crystal & symmetry & method & result & lab value \\
\hline
Cr1 Fe1 O6 Rh2 & R3 & r2SCAN+U & magnetic moment 0.20 μB/atom & - \\
K5Mn6Sb4As2 & I4/mmm & GGA-PBE & energy above competing phases 71 meV/atom; states at Fermi level 0.16 per eV per atom & - \\
Al1 Ir1 Si1 & P4/nmm & r²SCAN & volume 15.2 Å³/atom & - \\
Zr2Mo3Fe & P63/mmc & r²SCAN & formation energy -0.09 eV/atom & - \\
Gd1 Re3 W3 & P6$_3$/mmc & the learned potential PET-OMATPES, at its own relaxed structure and not DFT's & volume, as a learned potential alone relaxes it 17.07 Å³ per atom; formation energy, as a learned potential alone relaxes it 0.242 eV per atom; energy above rivals, as a learned potential alone relaxes it 314 meV per atom & - \\
KLaTcO4 & P4/nmm & r²SCAN & density 5.48 g/cm³; energy above competing phases -8 meV/atom; cohesive energy 5.66 eV/atom & - \\
B1 Be1 Ga1 S4 & I$\bar{4}$ & the RPA on formation and cohesion (on PBEsol's orbitals) & formation energy by the RPA -0.86 eV per atom; cohesive energy by the RPA 4.01 eV per atom & - \\
FeVF6 & R-3 & r²SCAN & largest atomic moment 3.96 μB; magnetisation 0.35 T & - \\
Cs1 K1 Na1 Sb1 & F$\bar{4}$3m & r²SCAN & formation energy -0.54 eV/atom & - \\
thallium(I) selenite & C2/m & r2SCAN+rVV10 & shear modulus 6 GPa; Young's modulus 17 GPa & - \\
potassium lanthanum tungstate & I$\bar{4}$ & HSE & volume 15.0 Å³/atom & - \\
Au1 Bi1 Na2 & Cmcm & HSE & theoretical least direct gap 0.68 eV & - \\
Fe1 Mo1 O7 V1 & Cc & r2SCAN+U & magnetic moment 0.00 μB/atom & - \\
K3NiF6 & I4/mmm & r2SCAN+U & formation energy -2.62 eV/atom & - \\
As4 Ba1 Ni2 & Immm & r²SCAN & magnetic moment 0.00 μB/atom & - \\
Ce1 O6 Pt1 Sr2 & C2/m & r²SCAN & magnetic moment 0.00 μB/atom & - \\
C5 Gd1 Ta2 V2 & R$\bar{3}$m & r²SCAN & bulk modulus 257 GPa & - \\
alpha-lead(II) fluoride & Pnma & HSE & theoretical least direct gap 5.36 eV & PbF2 (Fm-3m): band gap 5.84 eV (298 K, reflectance) \\
I4 Li2 Pt1 & Cmcm & r2SCAN+D4 & theoretical band gap 0.62 eV & - \\
Ge1 Lu1 V1 & I4/mmm & r²SCAN & energy above competing phases -13 meV/atom; states at Fermi level 0.32 per eV per atom & - \\
Cs1 K1 Te1 & Pbca & HSE & theoretical band gap 2.81 eV & - \\
Fe1 Mn2 Na1 O4 & I$\bar{4}$ & r2SCAN+U & formation energy -1.85 eV/atom & - \\
Li1 N2 Na1 Th1 & P$\bar{3}$m1 & r²SCAN & magnetic moment 0.00 μB/atom & - \\
F9 K3 Ti2 & C2 & r2SCAN+U & theoretical band gap 1.82 eV & - \\